crystal & symmetry & system & functional & remark & result & observed \\
\hline
TiNb2Ga2 & - & (100) slab, slab thickness of about 14 Å, indexed in the ordered cell, Ga atoms nearest the surface replaced with In & SCAN+rVV10 & - & D(E) averaged from about 0.2 eV below to about 0.2 eV above E_F 0.670 states/eV per atom; spin polarization ratio near the Fermi energy -8.53 %; maximum site-projected spin moment 0.703 μB & - \\
MoIr2 (0 0 1) surface & I4_1/amd, No. 141 & d_slab = 11.5 Å & r2SCAN+SOC & - & calculated E_g 0.00 eV & - \\
La3In2Ga2 (0 1 0) surface & C2/m, No. 12 & d_slab = 10.4 Å & r²SCAN & - & surface energy σ 0.97 J/m^2 & - \\
powellite (calcium molybdenum oxide) & - & (0 0 1) facet, d_slab = 5.7 Å & HSE06@PBE & - & calculated E_g 5.51 eV & bulk CaMoO4 (I41/a): band gap = 4.76 eV (single crystal, optical absorption edge) \\
MgHf2Ga9 & P4/mmm, No. 123 & V(Hf)⁰ center, 24-site supercell, all Δμ = 0 relative to the elemental phases & PET-OMAD-S (machine-learned potential) & - & defect formation enthalpy ΔH_f 1.52 eV & - \\
Mo4S3SeTe4 & P3m1, No. 156 & Sb(Te) center (site 1 of 4), 1/12 substitution & r2SCAN+rVV10 & - & lattice parameter a 3.349 Å; doped-site bond distance d_avg, averaged over the 3 nearest neighbours 2.787 Å; volumetric strain based on volume per atom -0.473 % & - \\
HgB2SnO6 & R-3, No. 148 & - & HSEsol & - & hole effective mass (harmonic mean over directions) 1.551 m_0 & - \\
NiBi2O6 & Pnnm & neutral Ni vacancy, 36-atom cell, from the pure elements & LDA & doubtful: it includes the strain energy of another functional's geometry & defect formation enthalpy ΔH_f 6.38 eV & - \\